| compound | space group | method | remark | result | lab value |
|---|---|---|---|---|---|
| Co6GeB2 | Immm | r2SCAN | - | maximum on-site magnetic moment 1.36 Bohr magnetons; Js 0.98 T; magnitude of the spin polarization at the Fermi level 41 %; energetic preference for ferromagnetism over the lowest-lying alternative ordering 14 meV per magnetic atom | - |
| LaMnC | P42/nnm | r2SCAN+rVV10 | - | maximum on-site magnetic moment 2.99 Bohr magnetons; Js 0.00 T; magnitude of the spin polarization at the Fermi level 0.00 %; energetic preference for ferromagnetism over the lowest-lying alternative ordering -24 meV per magnetic atom | - |
| Cs6PdSn2 | R-3m | r2SCAN | - | maximum on-site magnetic moment 0.27 Bohr magnetons; Js 0.00 T; magnitude of the spin polarization at the Fermi level 0.00 %; energetic preference for ferromagnetism over the lowest-lying alternative ordering -55.8 meV per magnetic atom | - |
| Sc17WMo3O36 | P1 | r2SCAN | the magnetic order is undecided | maximum on-site magnetic moment 0.50 Bohr magnetons; Js 0.05 T; energetic preference for ferromagnetism over the lowest-lying alternative ordering 0.0 meV per magnetic atom | - |
| TlGd7Mo12O48 | Cm | r2SCAN | the magnetic order is undecided | maximum on-site magnetic moment 6.86 Bohr magnetons; Js 0.07 T; energetic preference for ferromagnetism over the lowest-lying alternative ordering 0.0 meV per magnetic atom | - |
| Mo16FeNi31 | Fmm2 | PBEsol | the magnetic order is undecided | maximum on-site magnetic moment 0.97 Bohr magnetons; Js 0.02 T; magnitude of the spin polarization at the Fermi level 2 %; energetic preference for ferromagnetism over the lowest-lying alternative ordering 1 meV per magnetic atom | - |
| Fe2Rh2Ga | R-3m | r2SCAN | - | maximum on-site magnetic moment 3.14 Bohr magnetons; Js 1.30 T; magnitude of the spin polarization at the Fermi level 26 %; energetic preference for ferromagnetism over the lowest-lying alternative ordering 132 meV per magnetic atom | - |
| Zr5Al3 | I4/mcm | r2SCAN | the magnetic order is undecided | maximum on-site magnetic moment 0.37 Bohr magnetons; Js 0.18 T; magnitude of the spin polarization at the Fermi level 32 %; energetic preference for ferromagnetism over the lowest-lying alternative ordering 0.0 meV per magnetic atom | - |
| AlTi2O5 | Cmcm | HSE06 | - | maximum on-site magnetic moment 0.62 Bohr magnetons; Js 0.00 T; energetic preference for ferromagnetism over the lowest-lying alternative ordering -4 meV per magnetic atom | - |
| Gd2Co2Hg | Cmmm | r2SCAN | - | maximum on-site magnetic moment 7.26 Bohr magnetons; Js 1.41 T; magnitude of the spin polarization at the Fermi level 31 %; energetic preference for ferromagnetism over the lowest-lying alternative ordering -90 meV per magnetic atom | - |
| MnCo3 | Fm-3m | r2SCAN | - | maximum on-site magnetic moment 3.36 Bohr magnetons; Js 2.30 T; magnitude of the spin polarization at the Fermi level 55 %; energetic preference for ferromagnetism over the lowest-lying alternative ordering 200 meV per magnetic atom | Co0.75Mn0.25 (alloy, Fm-3m): ordered moment = 0.6 μB (for Co, average moment), saturation moment per atom = 0.5 μB (magnetisation) |
| ordered CoGa0.5Al0.5 | P4/mmm | r2SCAN | - | maximum on-site magnetic moment 0.64 Bohr magnetons; Js 0.00 T; magnitude of the spin polarization at the Fermi level 0.00 %; energetic preference for ferromagnetism over the lowest-lying alternative ordering -34 meV per magnetic atom | - |
| MnAsSe4 | C2/m | r2SCAN+rVV10 | - | maximum on-site magnetic moment 3.05 Bohr magnetons; Js 0.21 T; magnitude of the spin polarization at the Fermi level 28 %; energetic preference for ferromagnetism over the lowest-lying alternative ordering 5 meV per magnetic atom | - |
| Ba2AlGe2 | C2/m | r2SCAN | the magnetic order is undecided | maximum on-site magnetic moment 0.04 Bohr magnetons; Js 0.02 T; magnitude of the spin polarization at the Fermi level 41 % | - |
| Ag16Be7CrGe8S32 | I-4 | r2SCANh | the magnetic order is undecided | maximum on-site magnetic moment 3.27 Bohr magnetons; Js 0.04 T | - |
| LiMnI3 | R-3 | r2SCAN+U | - | maximum on-site magnetic moment 4.64 Bohr magnetons; Js 0.00 T; energetic preference for ferromagnetism over the lowest-lying alternative ordering -1 meV per magnetic atom | - |
| Fe5Ni7 | P4/mmm | r2SCAN | - | maximum on-site magnetic moment 3.14 Bohr magnetons; Js 1.70 T; magnitude of the spin polarization at the Fermi level 48 %; energetic preference for ferromagnetism over the lowest-lying alternative ordering 45 meV per magnetic atom | - |
| La4SiO2 | Cmcm | r2SCAN+rVV10 | the magnetic order is undecided | maximum on-site magnetic moment 0.08 Bohr magnetons; Js 0.06 T; magnitude of the spin polarization at the Fermi level 13 % | - |
| Hf15TcO32 | P1 | r2SCAN | the magnetic order is undecided | maximum on-site magnetic moment 1.67 Bohr magnetons; Js 0.06 T; energetic preference for ferromagnetism over the lowest-lying alternative ordering 0.0 meV per magnetic atom | - |
| CrTe5 | P2/m | r2SCAN | the magnetic order is undecided | maximum on-site magnetic moment 3.06 Bohr magnetons; Js 0.00 T; magnitude of the spin polarization at the Fermi level 0.00 %; energetic preference for ferromagnetism over the lowest-lying alternative ordering -1 meV per magnetic atom | - |
| Ba7Sr8TaO4(O2)14 | P1 | r2SCAN | the magnetic order is undecided | maximum on-site magnetic moment 0.66 Bohr magnetons; Js 0.02 T; energetic preference for ferromagnetism over the lowest-lying alternative ordering 0.0 meV per magnetic atom | - |
| CuMnCl3 | Pnma | r2SCAN+U+rVV10 | - | maximum on-site magnetic moment 4.47 Bohr magnetons; Js 0.00 T; energetic preference for ferromagnetism over the lowest-lying alternative ordering -1 meV per magnetic atom | - |
| Li7W5O16 | P1 | r2SCAN+U | - | maximum on-site magnetic moment 0.61 Bohr magnetons; Js 0.00 T; energetic preference for ferromagnetism over the lowest-lying alternative ordering -15 meV per magnetic atom | - |
| Mn2VO5 | Pnma | r2SCAN+rVV10 | the magnetic order is undecided | maximum on-site magnetic moment 4.01 Bohr magnetons; Js 0.12 T; energetic preference for ferromagnetism over the lowest-lying alternative ordering -27 meV per magnetic atom | - |